marcasite-type RuTe2: theory against experiment

### Volume
| source | value | notes |
|---|---|---|
| HSE | 22.54 Å³/atom | calculated |
| PET-OMAD-S (machine-learned potential) | 22.75 Å³/atom | calculated |
| PBE+rVV10L | 23.14 Å³/atom | calculated |
| LDA | 22.4 Å³/atom | calculated |
| r²SCAN | 23.13 Å³/atom | calculated |
| r2SCANh | 22.85 Å³/atom | calculated |
| GGA-PBE | 23.45 Å³/atom | calculated |
| r2SCAN+rVV10 | 22.86 Å³/atom | calculated |
| PET-OMat-S (machine-learned potential) | 23.41 Å³/atom | calculated |
| TPSS | 23.16 Å³/atom | calculated |
| PET-MAD-S 1.6 (machine-learned potential) | 23.08 Å³/atom | calculated |
| GGA-PBEsol | 22.5 Å³/atom | calculated |
| WC | 22.47 Å³/atom | calculated |
| measured | 22.66 Å³/atom | diffraction |